{"compound": "Sr2ZrSnO6", "space_group": "P4/mmm", "method": "MACE-MPA-0 (machine-learned potential)", "atomic volume [A^3/atom]": 14}
{"compound": "NbGe", "space_group": "Fm-3m", "method": "LDA", "atomic volume [A^3/atom]": 17}
{"compound": "Mg2SSe", "space_group": "R-3m", "method": "PET-MAD-S 1.6 (machine-learned potential)", "atomic volume [A^3/atom]": 19}
{"compound": "LiBaAs", "space_group": "P-6m2", "system": "+2.4% biaxial strain in the (0001) plane", "method": "RPBE", "atomic volume [A^3/atom]": 30}
{"compound": "SrTi2ZrO6", "space_group": "P4/mmm", "method": "PBE", "atomic volume [A^3/atom]": 12}
{"compound": "Si5C3", "space_group": "P-43m", "method": "PBE", "atomic volume [A^3/atom]": 13}
{"compound": "tin(IV) oxide", "space_group": "P6222", "experiment": "SnO2 (P42/mnm): volume 11.91 Å³/atom (diffraction)", "method": "revPBE", "atomic volume [A^3/atom]": 23}
{"compound": "δ-titanium(III) nitride", "system": "biaxial ε∥ = +2%, (001) plane", "experiment": "unstrained TiN (Fm-3m): volume 9.51 Å³/atom (diffraction)", "method": "LDA", "atomic volume [A^3/atom]": 9}
{"compound": "Sc2InBiO6", "space_group": "Cm", "method": "SevenNet-0 (machine-learned potential)", "atomic volume [A^3/atom]": 13}
{"compound": "silver mercuric iodide", "space_group": "I-4", "experiment": "volume 36.01 Å³/atom (diffraction)", "method": "revPBE+D3(BJ)", "atomic volume [A^3/atom]": 36}
{"compound": "zirconium(IV) oxide", "space_group": "P42/nmc", "experiment": "volume 11.16 Å³/atom (diffraction)", "method": "SCAN", "atomic volume [A^3/atom]": 11}
{"compound": "WMoS2Se2", "space_group": "P-3m1", "system": "+0.5% uniaxial strain along [1-100]", "method": "PET-MAD-S 1.6+D3(BJ) (machine-learned potential)", "atomic volume [A^3/atom]": 19}
{"compound": "Mn4Sb2Sn2O13", "space_group": "P1", "method": "PBE+U", "atomic volume [A^3/atom]": 14}
{"compound": "SnGeO4", "space_group": "Pmn21", "system": "-1% biaxial strain in the (010) plane", "method": "PET-OMat-S (machine-learned potential)", "atomic volume [A^3/atom]": 11}
{"compound": "CoNiSi4", "space_group": "P4/mmm", "system": "[100] axis strained uniaxially by +0.75%", "method": "SevenNet-0 (machine-learned potential)", "atomic volume [A^3/atom]": 13}
{"compound": "MgCdZn2O4", "space_group": "Pmm2", "system": "biaxial ε∥ = -1%, (100) plane", "method": "MACE-MPA-0 (machine-learned potential)", "atomic volume [A^3/atom]": 13}
{"compound": "D019 V3Sn", "experiment": "volume 15.99 Å³/atom (diffraction)", "method": "PBEsol", "atomic volume [A^3/atom]": 15}
{"compound": "TaVO5", "space_group": "Pmn21", "system": "biaxial ε∥ = -0.8%, (010) plane", "experiment": "unstrained TaVO5 (Pnma): volume 16.19 Å³/atom (diffraction)", "method": "WC", "atomic volume [A^3/atom]": 13}
{"compound": "AuCuSn2", "space_group": "Pmma", "method": "RPBE", "atomic volume [A^3/atom]": 22}
{"compound": "germanium(IV) oxide", "space_group": "C2", "experiment": "GeO2 (P42/mnm): volume 9.26 Å³/atom (diffraction)", "method": "PBEsol", "atomic volume [A^3/atom]": 20}
{"compound": "aluminum(III) oxide", "space_group": "R3m", "system": "biaxial ε∥ = -1%, (0001) plane", "experiment": "unstrained Al2O3 (R-3c): volume 8.48 Å³/atom (diffraction)", "method": "rigid-ion Morse (force field)", "atomic volume [A^3/atom]": 9}
{"compound": "W2MoGe3Si3", "space_group": "I4mm", "system": "biaxial ε∥ = +1%, (001) plane", "method": "PET-MAD-S 1.6 (machine-learned potential)", "atomic volume [A^3/atom]": 14}
{"compound": "B2Al3N5", "space_group": "R3m", "method": "PET-OMat-S (machine-learned potential)", "atomic volume [A^3/atom]": 9}
{"compound": "BaCaTi2O6", "space_group": "Fm-3m", "method": "rigid-ion Morse (force field)", "atomic volume [A^3/atom]": 12}
{"compound": "MgZnO2", "space_group": "P-4m2", "system": "biaxial ε∥ = -1.2%, (100) plane", "method": "RPBE", "atomic volume [A^3/atom]": 12}
{"compound": "rocksalt tantalum(IV) carbide", "space_group": "Fm-3m", "experiment": "volume 11.04 Å³/atom (diffraction)", "method": "PBEsol", "atomic volume [A^3/atom]": 11}
{"compound": "Nb5N6", "space_group": "P63/mcm", "system": "-0.5% biaxial strain in the (10-10) plane", "experiment": "unstrained Nb5N6 (P63/mcm): volume 11.02 Å³/atom (diffraction)", "method": "PET-MAD-S 1.6 (machine-learned potential)", "atomic volume [A^3/atom]": 11}
{"compound": "SnGeSb4Te8", "space_group": "P2/m", "system": "-0.75% uniaxial strain along [100]", "method": "rev-vdW-DF2", "atomic volume [A^3/atom]": 32}
{"compound": "WSe3", "space_group": "Pm-3m", "method": "PBEsol", "atomic volume [A^3/atom]": 29}
{"compound": "HoOs2Sn2", "space_group": "I4/mmm", "system": "at 1 GPa", "method": "PBEsol", "atomic volume [A^3/atom]": 21}
{"compound": "TaTiRu2Rh2Co2", "space_group": "Pmmm", "system": "biaxial ε∥ = +2.4%, (001) plane", "method": "PBEsol", "atomic volume [A^3/atom]": 13}
{"compound": "La2Zn17", "space_group": "R-3m", "experiment": "volume 16.89 Å³/atom (diffraction)", "method": "PBE", "atomic volume [A^3/atom]": 17}